DFT results

Task: estimate the r²SCAN result for PbSi2CGe2 in P3m1 (remark: without LO-TO splitting).
Answer: highest phonon wavenumber at q = 0 (without LO–TO splitting) 736 cm-1

Q: What does PET-OMat-S (machine-learned potential) give for rhombohedral V$_{3}$Fe$_{5}$ in R32 (fixed Mn$_{3}$Fe$_{5}$ cell) (remark: without LO-TO splitting)?
A: The highest phonon wavenumber at q = 0 (without LO–TO splitting) is 340 cm-1.

Task: estimate the GGA-PBEsol result for monoclinic Au$_{4}$SnSiBi$_{4}$ in Pm (biaxial ε$_{∥}$ = +0.75%, (001) plane) (remark: without LO-TO splitting).
Answer: highest phonon wavenumber at q = 0 (without LO–TO splitting) 310 cm-1

Task: estimate the PET-OMat-S+D3(BJ) (machine-learned potential) result for trigonal TiSnS$_{4}$ in P3m1 (biaxial ε$_{∥}$ = -1%, (0001) plane) (remark: without LO-TO splitting).
Answer: highest phonon wavenumber at q = 0 (without LO–TO splitting) 382 cm-1

Task: estimate the r²SCAN result for RbCdIrH6 in F-43m (remark: without LO-TO splitting).
Answer: highest phonon wavenumber at q = 0 (without LO–TO splitting) 2052 cm-1

Task: estimate the HSE result for monoclinic Pd$_{2}$AuIn$_{4}$ in C2/m (remark: doubtful: the k-mesh, or the interpolation on it, may be too coarse; without LO-TO splitting).
Answer: highest phonon wavenumber at q = 0 (without LO–TO splitting) 162 cm-1

Task: estimate the GGA-PBEsol result for trigonal TiNbNi$_{2}$Zn$_{2}$ in P$\bar{3}$m1 (-2% axial strain in the [1$\bar{1}$00] direction) (remark: without LO-TO splitting).
Answer: highest phonon wavenumber at q = 0 (without LO–TO splitting) 318 cm-1

Task: estimate the r2SCAN+D3(BJ) result for monoclinic Hf$_{3}$S$_{5}$Se in Cm (remark: without LO-TO splitting).
Answer: highest phonon wavenumber at q = 0 (without LO–TO splitting) 333 cm-1

Task: estimate the PET-OMAD-S (machine-learned potential) result for tetragonal YInCu in I4mm (remark: without LO-TO splitting).
Answer: highest phonon wavenumber at q = 0 (without LO–TO splitting) 157 cm-1

Task: estimate the r²SCAN result for Ba2SiGeO6 in P21 (remark: without LO-TO splitting).
Answer: highest phonon wavenumber at q = 0 (without LO–TO splitting) 1000 cm-1

Task: estimate the r²SCAN result for SrRuP in P4/nmm (remark: without LO-TO splitting).
Answer: highest phonon wavenumber at q = 0 (without LO–TO splitting) 366 cm-1

Q: What does MACE-MPA-0 (machine-learned potential) give for monoclinic BaPdS$_{2}$O$_{6}$ in C2/c (remark: without LO-TO splitting)?
A: The highest phonon wavenumber at q = 0 (without LO–TO splitting) is 941 cm-1.

Task: estimate the r²SCAN result for δ-Al3Ni2 in P-3m1 (-1% uniaxial strain along [11-20]) (remark: without LO-TO splitting).
Answer: highest phonon wavenumber at q = 0 (without LO–TO splitting) 389 cm-1

Q: What does PET-MAD-S 1.6 (machine-learned potential) give for MgYPt2 in Fm-3m (remark: without LO-TO splitting)?
A: The highest phonon wavenumber at q = 0 (without LO–TO splitting) is 230 cm-1.

Task: estimate the GGA-PBEsol result for cubic Mg$_{2}$FeH$_{6}$ in Fm$\bar{3}$m (at 20 GPa) (remark: without LO-TO splitting).
Answer: highest phonon wavenumber at q = 0 (without LO–TO splitting) 2056 cm-1
Experiment gives Mg2FeH6 (Fm-3m) at ambient pressure a highest zone-centre phonon of 1873 cm⁻¹ (Raman and inelastic neutron scattering).

Q: What does GGA-PBEsol give for Mg3GaC in Pm-3m (remark: without LO-TO splitting)?
A: The highest phonon wavenumber at q = 0 (without LO–TO splitting) is 563 cm-1.